Calculated properties

According to r2SCAN+D3(BJ), vanadium disulfide [R-3m] (under biaxial strain of +1.6% in the (0001) plane, other dimensions fixed) (remark: without LO-TO splitting) has a highest-frequency Γ mode without LO–TO splitting of 408 cm-1. As measured, unstrained VS2 (P-3m1) has a highest zone-centre phonon of 390 cm⁻¹ (powder, 5 K, far-infrared absorption in a CsI pellet).
At the GGA-PBEsol level, Cu2CdSiSe4 [Pmn21] (+1% uniaxial strain along [010]) shows a strain energy E_s of 0.463 meV per atom and a tension-positive uniaxial stress of 0.678 GPa.
At the MACE-MPA-0 (machine-learned potential) level, the Co-Au-Sn compound CoAuSn4 [P4/mmm] shows an elastic modulus C44 of 14.45 GPa, a Poisson's ratio (Hill) of 0.370, a longitudinal wave velocity of the polycrystalline aggregate of 3.491 km s⁻¹, an isotropic aggregate V_S of 1.587 km s⁻¹ and a Debye characteristic temperature from elastic data of 187.4 K.
At the HSE level, KNbO3 [Amm2] shows a calculated E_g^dir of 4.372 eV.